First-principles data

Q: What does PBE give for Mn4Al13P4 (space group F-43m)?
A: The lattice parameter along the a axis is 10.74 Å.

Task: estimate the PW91 result for an isolated sheet of Ge1 S1.
Answer: theoretical lowest direct bandgap 1.749 eV

Task: estimate the r2SCAN result for tetragonal Ge2 Si1 (space group I-4m2) (+2% biaxial strain in the (110) plane).
Answer: strain perpendicular to the (110) plane -1.403 %

Q: What does PBE give for Co3Sn2 (space group R-3m) (+3% biaxial strain in the (0001) plane)?
A: The mean density of states in a window of roughly ±0.2 eV centred on EF is 1.105 states/eV per atom, the spin polarisation near the Fermi level is -39.94 % and the maximum spin magnetic moment on a single atom is 0.521 μB.

Q: What does PBE+D4 give for rhombohedral ordered InP0.2As0.8 (space group R3m) (+1.12% shear strain between [11-20] and [1-100])?
A: The energy difference ΔE with respect to the unstrained lattice is 0.286 meV atom⁻¹ and the stress in shear is 0.317 GPa.

Task: estimate the PBE result for monoclinic Ag3 Au3 Sn2 (space group Pm) (on the lattice of Au3Cu3Sn2).
Answer: electronic DOS g(EF) 0.241 states/eV per atom

Task: estimate the PBE0 result for orthorhombic ordered In0.5Ga0.25Al0.25As (space group Fmm2).
Answer: theoretical energy band gap 1.56 eV

Q: What does LDA give for orthorhombic Ge1 Ni1 Si1 Ti1 (space group Pmn21) (+4.5% shear strain between [001] and [100])?
A: The mean density of states in a window of roughly ±0.2 eV centred on EF is 0.336 states/eV per atom.

Task: estimate the PBE result for rhombohedral Bi1 Na1 S2 (space group R-3m) (-1.5% biaxial strain in the (0001) plane, other dimensions held).
Answer: energy difference ΔE with respect to the unstrained lattice 4.273 meV atom⁻¹ and mean in-plane stress (negative in compression) -1.785 GPa

Task: estimate the r2SCAN result for an isolated sheet of Pt1 S2 (+4% biaxial strain in its plane).
Answer: harmonic mean of the directional hole effective masses 0.818 m0, energy difference ΔE with respect to the unstrained lattice 41.59 meV atom⁻¹ and mean in-plane 2D stress (positive = tensile) 4.350 N/m

Q: What does PBE give for D022 TaAl3?
A: The density ρ is 6.802 g/cc, the average nearest-neighbor distance is 2.731 Å, the lattice parameter along the a axis is 3.862 Å, the unit-cell parameter c is 8.574 Å and the ⟨dNN⟩ (Al site, 12-fold coordination) is 2.834 Å.
When TaAl3 (I4/mmm) is measured, the density is 7.02 g/cm³ (given as specific gravity) and a = 3.842, c = 8.553 Å (D022).

Task: estimate the PBE0@PBE result for monoclinic Al1 Ga3 In2 P6 (space group Cm) (-3% uniaxial strain along [010]).
Answer: theoretical lowest direct bandgap 2.671 eV

Task: estimate the PBE result for willemite-II Si3N4 (+3% uniaxial strain along [001]).
Answer: theoretical lowest direct bandgap 4.146 eV
When unstrained Si3N4 (Fd-3m) is measured, the band gap is 4.85 eV (powder, soft X-ray emission and absorption).

Task: estimate the PBEsol result for trigonal Hf2 S3 Se3 Ta1 (space group P3m1) (-3.6% biaxial strain in the (0001) plane).
Answer: mean density of states in a window of roughly ±0.2 eV centred on EF 0.313 states/eV per atom

Q: What does Stillinger-Weber (force field) give for orthorhombic ordered ZnS0.5Se0.25Te0.25 (space group Pmm2) (-3% biaxial strain in the (010) plane)?
A: The atomic volume is 22.1 Å3/atom.

Q: What does vdW-DF-cx give for InAgB2C2 (space group P-3m1) (remark: doubtful: it includes the strain energy of another functional's geometry)?
A: The formation energy per atom is 0.34 eV atom⁻¹.